Calculated properties

Q: What does PBE give for LiBaGaF6 in #149?
A: The average volume per atom is 15.3 Å³ per atom.

Q: What does PBE+D3(BJ) give for ordered W0.5Mo0.5S2 in #187?
A: The average volume per atom is 17.4 Å³ per atom.

Q: What does PBE+U give for Li3Fe2CoO6 in C2/m?
A: The largest local spin magnetic moment μ_spin is 4.280 μB.

Q: What does PET-OMat-S (machine-learned potential) give for WNbO4 in #113 (remark: doubtful: it relaxed to a cell whose proportions differ from the given one's by over 8%)?
A: The incompressibility is 196 GPa.

Q: What does GFN1-xTB (tight binding) give for ordered Ga0.5Al0.5As in #5?
A: The energy difference ΔE with respect to the C222 ordered configuration is 4.709 meV per atom.

Q: What does LAK give for Sr2WTeO8 in I-4 (remark: doubtful)?
A: The direction-averaged hole mass m_h (harmonic mean) is 3.570 mₑ.

Q: What does PBEsol give for rock-salt aluminium antimonide in #225?
A: The density of states within about 0.2 eV of the Fermi energy is 0.566 states/eV per atom and the ⟨v_F⟩ is 8.941 10⁵ m/s.

Q: What does CHGNet 0.3.0 (machine-learned potential) give for ordered Mg0.5Cd0.5S in #156 (-3% uniaxial strain along [11-20])?
A: The average volume per atom is 24.6 Å³ per atom.

Task: estimate the r2SCAN result for PbSnSTe in #25 (-0.5% biaxial strain in the (001) plane).
Answer: computed E_gap 0.00 eV

Task: estimate the PBE result for a sheet of Sb4Se3S3 (remark: doubtful).
Answer: valence band maximum below the vacuum level 5.01 eV

Task: estimate the r2SCAN result for PbZnSnSe4 in I-4 (+1% uniaxial strain along [001]).
Answer: mean lateral strain ε_lat -0.249 %

Task: estimate the PBEsol result for aluminum orthotantalate in #15 (+2.25% biaxial strain in the (001) plane, other dimensions held) (remark: doubtful).
Answer: direction-averaged hole mass m_h (harmonic mean) 0.954 mₑ

Task: estimate the PBEsol result for Al2NP in #156 (+1% biaxial strain in the (0001) plane) (remark: without LO-TO splitting).
Answer: highest optical phonon frequency at Γ 645 1/cm

Task: estimate the RPBE result for B2 CoFe in Pm-3m (-2% uniaxial strain along [110]).
Answer: total magnetic moment per atom 2.32 Bohr magnetons per atom
In the lab, unstrained Fe0.5Co0.5 (Pm-3m) shows a saturation moment per atom of 2.42 μB (magnetization).

Task: estimate the HSE06@PBE result for ordered GeS0.5Te0.5 in #160 (+0.5% biaxial strain in the (10-10) plane).
Answer: computed E_gap 0.49 eV

Task: estimate the PET-OMat-S (machine-learned potential) result for GaAlB3N5 in R3m (-1.5% biaxial strain in the (11-20) plane).
Answer: strain energy E_s 7.334 meV per atom and half-trace of the in-plane stress tensor (compression negative) -9.843 GPa